Simulation summary

In3GaSe4, sheet
functional: r2SCAN
calculated E_gap: 1.90 eV

Ir3PtAl4 (space group P4/mmm, #123)
functional: HISS
calculated E_gap: 0.00 eV

Tl5Cl3Br2 (space group C2/m, #12)
functional: vdW-DF2
calculated E_gap: 2.27 eV

Cs2PdS2 (space group Cmc21), (100) surface, 7.4 Å film
functional: r2SCAN+D3(BJ)
calculated E_gap: 1.07 eV

Ba2WO3F4 (space group Cc, #9)
functional: CAM-B3LYP
calculated E_gap: 8.36 eV

VGaF6 (space group P-1, #2)
functional: PBEsol
calculated E_gap: 0.15 eV

CuCd2InSe4 (space group Cm, #8)
functional: HSE06
calculated E_gap: 0.68 eV
measured: CuCd2InSe4 (alloy, F-43m): band gap = 1.05 eV

Ta2Mo (100) surface (space group C2/m, #12), 16.0 Å film
functional: r2SCAN+SOC
calculated E_gap: 0.00 eV

SrMgGa4 (11-20) surface (space group P-6m2, #187), 6.6 Å film
functional: HSE06
calculated E_gap: 0.00 eV

TaRhZn2 (space group Cmm2, #35)
functional: HSE12
calculated E_gap: 0.00 eV

HfZrS3Se (space group C2/m, #12), sheet, 5 layers
functional: HSEsol
calculated E_gap: 1.42 eV

SrZrPI (space group R3m), (11-20) surface, 8.1 Å film
functional: HSE06
remark: doubtful
calculated E_gap: 0.30 eV

Ti4Nb4Zn (100) surface (space group I4/mmm, #139), 14.0 Å film
functional: BEEF-vdW
calculated E_gap: 0.00 eV

La2Au6Al (space group P-3m1), (11-20) surface, 9.4 Å film
functional: HSE06
calculated E_gap: 0.00 eV

NbPtAu (space group Cmcm, #63)
functional: r2SCAN
calculated E_gap: 0.00 eV

CdBr2 (space group R-3m, #166), sheet, 1 layer
functional: HSE06+D3
calculated E_gap: 4.55 eV

CoAl2TeO8 (space group Cmmm)
functional: HSE12s
calculated E_gap: 2.23 eV

AgCd2InSe4 (space group Fmm2, #42)
functional: HSE06
calculated E_gap: 1.22 eV

ZrS2 (space group P21/m, #11)
functional: EV93
calculated E_gap: 1.28 eV
measured: ZrS2 (1T, P-3m1): band gap = 1.7 eV

TiNi3Al6 (space group Amm2, #38)
functional: MVS
calculated E_gap: 0.00 eV

ScZrZn2 (110) surface (space group P4/mmm, #123), 11.5 Å film
functional: rev-vdW-DF2
calculated E_gap: 0.00 eV

CaHf4Zn5 (space group P4/mmm), (110) surface, 9.4 Å film
functional: r2SCAN+SOC
calculated E_gap: 0.00 eV

FeF2 (110) surface (space group C2/m, #12), 6.5 Å film
functional: r2SCAN
remark: not the ground state
calculated E_gap: 0.39 eV

Sn4Hg2SeS2Te3 (space group Pm)
functional: SCAN+rVV10
calculated E_gap: 0.37 eV